Benchmark for TiS (P-6m2)

Lattice constant c
- calculated, PBE: 3.22 Å
- calculated, LDA: 3.164 Å
- calculated, PBEsol: 3.186 Å
- calculated, r2SCAN: 3.212 Å
- experiment: 3.21 Å (powder)

Lattice constant a
- calculated, LDA: 3.199 Å
- calculated, r2SCAN: 3.266 Å
- calculated, PBE: 3.267 Å
- calculated, PBEsol: 3.222 Å
- experiment: 3.287 Å (powder)